Computed values

compound & space group & functional & calculated electronic band gap [eV] & measured \\
\hline
lithium magnesium iridium germanide Li$_2$MgIrGe & R3m, No. 160 & r²SCAN & 0.0 & - \\
lithium strontium antimonide LiSrSb & Pnma, No. 62 & r²SCAN+rVV10 & 1.0 & - \\
BaMn2As2 & I4/mmm & r²SCAN+rVV10 & 0.5 & band gap 0.86 eV (single crystal, infrared transmission) \\
K$_2$Sn$_2$Si$_2$O$_7$ & P-3m1, No. 164 & HSE & 3.2 & - \\
cesium lithium thallium fluoride Cs$_2$LiTlF$_6$ & Fm-3m, No. 225 & HSE & 5.5 & - \\
antiperovskite Li$_3$OBr & Pm-3m, No. 221 & HSE & 5.9 & - \\
tungsten sulfide WS$_2$ & P6$_3$/mmc, No. 194 & HSE06+D3 & 1.3 & band gap 1.35 eV (2H) \\
Li$_2$Ca(SO$_4$)$_2$ & C2/c, No. 15 & HSE & 7.9 & - \\